Crystal & Space group & System & Functional & Result & lab value \\
\hline
L10 iron platinum & P4/mmm, No. 123 & +1.6% biaxial strain in the (001) plane & WC & magnetic moment per atom 1.6 Bohr magnetons per atom & unstrained FePt (P4/mmm): net moment = 1.7 μB/atom \\
trigonal Hg2SSe & P3m1, No. 156 & - & PET-OMat-S (machine-learned potential) & formation energy -0.2 eV atom⁻¹ & - \\